First-principles data

CsTlBr2 [P-3m1, no. 164] was studied in PBE0@PBE, where its calculated energy gap equals 4.77 eV.
Within GGA-PBEsol, AgNiPCl [R3m] (on the lattice of AgNiPBr) is found to have a calculated energy gap of 0.00 eV.
Within HSE06@PBE, Ta2O5 (tantalum pentoxide) [Cm, no. 8] is found to have a calculated energy gap of 5.06 eV. Experiment gives Ta2O5 (phase not stated) a band gap of 3.9 eV.
A sheet of Cd2PCl (+0.8% uniaxial strain in its plane, at right angles to a shortest lattice vector) was studied in PBE+D3 (remark: doubtful: the gap is so narrow that the bands may be crossed or inverted), where its calculated energy gap equals 0.11 eV.
SnSi11 [P3m1, no. 156] (at the lattice parameters of GeSi11) was studied in r²SCAN, where its calculated energy gap equals 0.00 eV.
Within AM05, GeO2 (germanium dioxide) [I4_1/amd, no. 141] is found to have a calculated energy gap of 2.28 eV. In experiments on GeO2 (rutile, P42/mnm), the band gap is 4.68 eV (10 K, optical absorption).
Within HSE06@PBE, SnSi3O8 [Cmmm, no. 65] (strained +3.38% in shear between [010] and [001]) is found to have a calculated energy gap of 5.48 eV.
Zn2SnGeO6 [R3, no. 146] was studied in GGA-PBEsol, where its calculated energy gap equals 2.04 eV.
Within DFT-LDA, As2Se3 (arsenic triselenide) [C2/m, no. 12] is found to have a calculated energy gap of 0.31 eV. In the lab, As2Se3 (amorphous) shows an optical gap of 1.76 eV (300 K, liquid quenched).
Cs2NaAlCl6 [Fm-3m, no. 225] (-3% equibiaxial strain in (001), other strain components zero) was studied in PBE0@PBE, where its calculated energy gap equals 6.48 eV.
Heusler ZrCu2Al was studied in MS2, where its calculated energy gap equals 0.00 eV.
Y2ScAsN4 [Pmm2, no. 25] (4 GPa) was studied in GGA-PBE (remark: doubtful: the gap is so narrow that the bands may be crossed or inverted), where its calculated energy gap equals 0.04 eV.
Within DFT-LDA, CaCdBr4 [P2/m, no. 10] (+1.5% [001] uniaxial strain) is found to have a calculated energy gap of 2.69 eV.
Within GGA-PBE, Sr2Co2O5 [P4/mmm, no. 123] (AFM stacking of FM (100) layers) is found to have a calculated energy gap of 0.00 eV.
A sheet of In3GaTe2Se2 (+2% uniaxial strain in its plane, at right angles to a shortest lattice vector) was studied in HSE, where its calculated energy gap equals 2.03 eV.
CrSe2 [P63/mmc] (-1% biaxial strain in the (0001) plane) was studied in GW (G0W0@PBE), where its calculated energy gap equals 1.00 eV. Experimentally, CrSe2 (1H (trigonal prismatic) monolayer, P63/mmc) has a band gap of 0.75 eV (monolayer, film, nanostructure, scanning tunneling spectroscopy).